[rev-vdW-DF2] filled skutterudite PrFe4P12: isotropic shear modulus = 120 GPa, isotropic modulus of elasticity E = 288 GPa, Poisson's ratio (polycrystalline average) = 0.198, elastic stiffness c11 = 331 GPa, elastic stiffness c12 = 73.4 GPa, elastic stiffness c13 = 73.4 GPa
[r2SCAN+rVV10] FeGe(OH)6 (P1): isotropic shear modulus = 53.1 GPa, isotropic modulus of elasticity E = 133 GPa, Poisson's ratio (polycrystalline average) = 0.255
[LAK] Ba2YCu4O8 (Cmmm, No. 65): isotropic shear modulus = 46.8 GPa, isotropic modulus of elasticity E = 123 GPa, Poisson's ratio (polycrystalline average) = 0.315, elastic stiffness c11 = 267 GPa, elastic stiffness c12 = 74.8 GPa, elastic stiffness c13 = 107 GPa
[B3LYP] huebnerite MnWO4: isotropic shear modulus = 44.8 GPa, isotropic modulus of elasticity E = 120 GPa, Poisson's ratio (polycrystalline average) = 0.340, elastic stiffness c11 = 197 GPa, elastic stiffness c12 = 79.1 GPa, elastic stiffness c13 = 100 GPa
[PBE] bertrandite (Be4Si2O7(OH)2): isotropic shear modulus = 72.8 GPa, isotropic modulus of elasticity E = 164 GPa, Poisson's ratio (polycrystalline average) = 0.126, elastic stiffness c11 = 220 GPa, elastic stiffness c12 = 13.6 GPa, elastic stiffness c13 = 26.2 GPa
[HSEsol] CaSnO3 (Pnma, No. 62): isotropic shear modulus = 93.3 GPa, isotropic modulus of elasticity E = 238 GPa, Poisson's ratio (polycrystalline average) = 0.276, elastic stiffness c11 = 322 GPa, elastic stiffness c12 = 110 GPa, elastic stiffness c13 = 130 GPa [observed: shear modulus 88 GPa (powder, ultrasonic interferometry)]
[MS2] pyrite FeS2 (Pa-3): isotropic shear modulus = 141 GPa, isotropic modulus of elasticity E = 317 GPa, Poisson's ratio (polycrystalline average) = 0.125, elastic stiffness c11 = 384 GPa, elastic stiffness c12 = 19.7 GPa, elastic stiffness c13 = 19.7 GPa [observed: shear modulus 132.5 GPa (pyrite, isotropic polycrystalline average), Young's modulus 286.8 GPa (pyrite, 298 K, average value), Poisson's ratio 0.16 (295 K, Voigt-Reuss-Hill average of measured elastic constants), C11 362 GPa (pyrite, single crystal), C12 31 GPa (single crystal, 300 K)]
[B3LYP] rock-salt AgBr (Fm-3m, No. 225): isotropic shear modulus = 8.12 GPa, isotropic modulus of elasticity E = 22.5 GPa, Poisson's ratio (polycrystalline average) = 0.387, elastic stiffness c11 = 41.7 GPa, elastic stiffness c12 = 28.8 GPa, elastic stiffness c13 = 28.8 GPa [observed: shear modulus 8.7 GPa (isotropic-solid value), Young's modulus 25.3 GPa, Poisson's ratio 0.399, C11 56 GPa (single crystal, 298 K), C12 33 GPa (rock-salt, single crystal, 300 K)]
[BEEF-vdW] rock-salt YbSe (Fm-3m): isotropic shear modulus = 35.3 GPa, isotropic modulus of elasticity E = 83.0 GPa, Poisson's ratio (polycrystalline average) = 0.175, elastic stiffness c11 = 111 GPa, elastic stiffness c12 = 8.2 GPa, elastic stiffness c13 = 8.2 GPa
[SCAN] Ca3Cr2Si3O12 (Ia-3d): isotropic shear modulus = 97.1 GPa, isotropic modulus of elasticity E = 243 GPa, Poisson's ratio (polycrystalline average) = 0.253, elastic stiffness c11 = 316 GPa, elastic stiffness c12 = 88.4 GPa, elastic stiffness c13 = 88.4 GPa [observed: shear modulus 92 GPa (uvarovite garnet), C11 304 GPa (uvarovite, garnet, single crystal, 298 K), C12 91 GPa (uvarovite, garnet, single crystal, 298 K)]
[r2SCAN+rVV10] rhombohedral LaAlO3 (R-3c, No. 167): isotropic shear modulus = 113 GPa, isotropic modulus of elasticity E = 287 GPa, Poisson's ratio (polycrystalline average) = 0.267, elastic stiffness c11 = 362 GPa, elastic stiffness c12 = 141 GPa, elastic stiffness c13 = 107 GPa [observed: C11 337 GPa (Brillouin scattering and ultrasound), C12 151 GPa (Brillouin scattering and ultrasound), C13 93 GPa (Brillouin scattering and ultrasound)]
[r²SCAN] kieserite-type FeSO4·H2O: isotropic shear modulus = 24.9 GPa, isotropic modulus of elasticity E = 64.5 GPa, Poisson's ratio (polycrystalline average) = 0.292, elastic stiffness c11 = 125 GPa, elastic stiffness c12 = 59.7 GPa, elastic stiffness c13 = 34.7 GPa
[r2SCAN+D3] CaB6 (Pm-3m): isotropic shear modulus = 93.8 GPa, isotropic modulus of elasticity E = 235 GPa, Poisson's ratio (polycrystalline average) = 0.252, elastic stiffness c11 = 463 GPa, elastic stiffness c12 = 5.5 GPa, elastic stiffness c13 = 5.5 GPa [observed: Young's modulus 451.11 GPa (293 K)]
[RPBE] CeCoIn5 (P4/mmm, No. 123): isotropic shear modulus = 35.9 GPa, isotropic modulus of elasticity E = 89.3 GPa, Poisson's ratio (polycrystalline average) = 0.243, elastic stiffness c11 = 107 GPa, elastic stiffness c12 = 30.8 GPa, elastic stiffness c13 = 34.5 GPa
[SCAN] ceria (CeO2) (Fm-3m): isotropic shear modulus = 75.0 GPa, isotropic modulus of elasticity E = 199 GPa, Poisson's ratio (polycrystalline average) = 0.327, elastic stiffness c11 = 365 GPa, elastic stiffness c12 = 105 GPa, elastic stiffness c13 = 105 GPa [observed: shear modulus 82.7 GPa (cubic fluorite, ceramic, ultrasonic shear sound speed and XRD density), Young's modulus 215 GPa (polycrystal, nanoindentation), Poisson's ratio 0.311 (cubic), C11 403 GPa (fluorite, single crystal, 298 K), C12 105 GPa (fluorite, single crystal, 298 K)]
[r2SCAN+rVV10] Bi12SiO20 (I23): isotropic shear modulus = 36.0 GPa, isotropic modulus of elasticity E = 92.2 GPa, Poisson's ratio (polycrystalline average) = 0.281, elastic stiffness c11 = 142 GPa, elastic stiffness c12 = 33.9 GPa, elastic stiffness c13 = 33.9 GPa [observed: shear modulus 33 GPa, Young's modulus 84 GPa, Poisson's ratio 0.28, C11 129.8 GPa (cubic, single crystal, 298 K), C12 30.2 GPa]
[optB86b-vdW] fluorite ThO2: isotropic shear modulus = 91.8 GPa, isotropic modulus of elasticity E = 238 GPa, Poisson's ratio (polycrystalline average) = 0.299, elastic stiffness c11 = 360 GPa, elastic stiffness c12 = 116 GPa, elastic stiffness c13 = 116 GPa [observed: shear modulus 100.6 GPa (polycrystal, 298 K, resonance), Young's modulus 229 GPa (ceramic), Poisson's ratio 0.28 (303 K, density 9700 kg/m3), C11 367 GPa (fluorite, single crystal, 300 K, ultrasonic pulse-echo), C12 106 GPa (cubic, single crystal, 298 K)]
[optB88-vdW] spinel Sn3N4: isotropic shear modulus = 94.7 GPa, isotropic modulus of elasticity E = 238 GPa, Poisson's ratio (polycrystalline average) = 0.255, elastic stiffness c11 = 245 GPa, elastic stiffness c12 = 120 GPa, elastic stiffness c13 = 120 GPa [observed: shear modulus 64 GPa (γ, spinel, nanoindentation)]
[AM05] antifluorite Be2C: isotropic shear modulus = 237 GPa, isotropic modulus of elasticity E = 513 GPa, Poisson's ratio (polycrystalline average) = 0.0835, elastic stiffness c11 = 577 GPa, elastic stiffness c12 = 19.2 GPa, elastic stiffness c13 = 19.2 GPa [observed: Young's modulus 313.81 GPa (293 K), Poisson's ratio 0.1]
[vdW-DF-cx] rock-salt SrO (Fm-3m, No. 225): isotropic shear modulus = 59.6 GPa, isotropic modulus of elasticity E = 147 GPa, Poisson's ratio (polycrystalline average) = 0.236, elastic stiffness c11 = 188 GPa, elastic stiffness c12 = 45.8 GPa, elastic stiffness c13 = 45.8 GPa [observed: shear modulus 58.7 GPa (300 K, Hill average of single-crystal elastic constants), Young's modulus 146.9 GPa (240 K, Hill average of single-crystal elastic constants), Poisson's ratio 0.212 (300 K, Hill average of single-crystal elastic constants), C11 175.47 GPa (rock salt, 298 K), C12 45 GPa]
[r2SCANh] scheelite-type BaMoO4: isotropic shear modulus = 26.3 GPa, isotropic modulus of elasticity E = 69.5 GPa, Poisson's ratio (polycrystalline average) = 0.320, elastic stiffness c11 = 99.6 GPa, elastic stiffness c12 = 57.0 GPa, elastic stiffness c13 = 45.7 GPa
[BLYP] hcp Tb (P63/mmc): isotropic shear modulus = 20.9 GPa, isotropic modulus of elasticity E = 53.0 GPa, Poisson's ratio (polycrystalline average) = 0.267, elastic stiffness c11 = 64.3 GPa, elastic stiffness c12 = 20.3 GPa, elastic stiffness c13 = 24.7 GPa [observed: shear modulus 22.1 GPa (α, close-packed hexagonal, 300 K), Young's modulus 57.1 GPa (hcp), Poisson's ratio 0.264, C11 69.24 GPa (α, close-packed hexagonal, single crystal, 300 K), C12 25 GPa (hexagonal, single crystal, 298 K), C13 21.8 GPa (hexagonal, single crystal, 298 K)]
[B3LYP] chalcopyrite CdSnAs2 (I-42d): isotropic shear modulus = 24.2 GPa, isotropic modulus of elasticity E = 62.2 GPa, Poisson's ratio (polycrystalline average) = 0.284, elastic stiffness c11 = 71.6 GPa, elastic stiffness c12 = 36.4 GPa, elastic stiffness c13 = 36.4 GPa [observed: Young's modulus 75.3 GPa]
[optB88-vdW] Zr2SnC MAX phase (P63/mmc): isotropic shear modulus = 81.3 GPa, isotropic modulus of elasticity E = 202 GPa, Poisson's ratio (polycrystalline average) = 0.244, elastic stiffness c11 = 228 GPa, elastic stiffness c12 = 69.7 GPa, elastic stiffness c13 = 88.5 GPa [observed: Young's modulus 178 GPa]